Computed values

Compound & Symmetry & Case & Theory & Cell volume per atom [A^3/atom] & expt. \\
\hline
Lu2SbSe3I3 & Cm & - & rev-vdW-DF2 & 33.8 & - \\
Be3As2 (beryllium arsenide) & P6_3/mmc, hexagonal & - & r2SCAN+rVV10 & 15.2 & - \\
In2 Li2 Rh1 & R-3m, rhombohedral & - & r²SCAN & 17.0 & - \\
Al7 Nb1 & P4/mmm, tetragonal & - & r²SCAN & 15.9 & - \\
CsAlI4 & I-4 & - & r2SCAN+rVV10 & 43.4 & - \\
Co1 K1 Mn2 O6 & Cm, monoclinic & - & r2SCAN+U & 13.4 & - \\
Mn1 Nd2 O6 Pd1 & P2_1/c, monoclinic & - & r2SCAN+U & 12.3 & - \\
Ge1 Mo2 N8 Si3 & P3m1, trigonal & - & r²SCAN & 10.8 & - \\
YBC3 & Pbam & - & PBE & 10.1 & - \\
C2 Fe3 Mn4 Zn1 & I4/mmm, tetragonal & - & r²SCAN & 11.8 & - \\
La1 Na3 Sb2 & P2_1/m, monoclinic & - & r2SCAN+rVV10 & 29.9 & - \\
Cs4BiBr3 & Imma & - & HSE06+D3 & 39.7 & - \\
ScMn3Co8Si4 & Pm-3m & - & r²SCAN & 11.2 & - \\
Ga1 Li1 O6 Pd2 & C2/c, monoclinic & - & r²SCAN & 11.8 & - \\
B5 Mn3 W2 & Amm2, orthorhombic & - & r²SCAN & 9.4 & - \\
Cs1 Fe4 K1 O7 & F-43m, cubic & - & r²SCAN & 15.2 & - \\
Rb2MnCl4 & I4/mmm & - & r2SCAN+U & 29.7 & volume 29.40 Å³/atom (diffraction) \\
Ga1 La2 O6 Sc1 & P2_1/c, monoclinic & - & r²SCAN & 12.6 & - \\
Cu1 Mn5 Na4 O10 & C2/m, monoclinic & - & r²SCAN & 10.9 & - \\
Cs2Pt (caesium platinide) & P6_3/mmc, hexagonal & treated as non-magnetic & PBE & 40.3 & - \\
Hf2 K1 N3 & I4/mmm, tetragonal & - & r²SCAN & 15.3 & - \\
La1 S4 Si1 Tl1 & P2_1/m, monoclinic & - & r2SCAN+rVV10 & 25.3 & - \\
Gd2 Ge2 O12 Si1 W1 & P312, trigonal & - & r2SCAN+U & 11.8 & - \\
Ce1 Rh2 Si1 & Cmcm, orthorhombic & - & PBE & 18.4 & volume 18.22 Å³/atom (diffraction) \\
Al1 Ge1 Mn2 Te6 & R3, rhombohedral & - & r²SCAN & 29.0 & - \\
beta-anhydrous magnesium chloride & P-3m1, trigonal & - & vdW-DF3-opt2 & 22.0 & volume 22.68 Å³/atom (diffraction) \\
Ba2 Bi1 I1 O3 & P3m1, trigonal & - & r2SCANh & 31.9 & - \\
As1 K1 Sb2 Zn3 & P4/nmm, tetragonal & - & r2SCAN+rVV10 & 24.4 & - \\
Be2 F6 Sr1 & P2, monoclinic & - & r²SCAN & 12.5 & - \\
B1 Mn3 Rh1 & P4mm, tetragonal & treated as non-magnetic & PBE & 11.1 & - \\
Fe11 O16 & P2/m, monoclinic & - & r2SCAN+U & 10.9 & - \\
Na4 Ni1 P4 Pt1 & C2/m, monoclinic & - & r²SCAN & 20.1 & - \\